C3H3N7O3 in P-1
functional: PET-MAD-S 1.6+D3(BJ) (machine-learned potential)
mean atomic volume: 10.7 Å^3/atom
lab value: volume 10.86 Å³/atom (150 K, diffraction)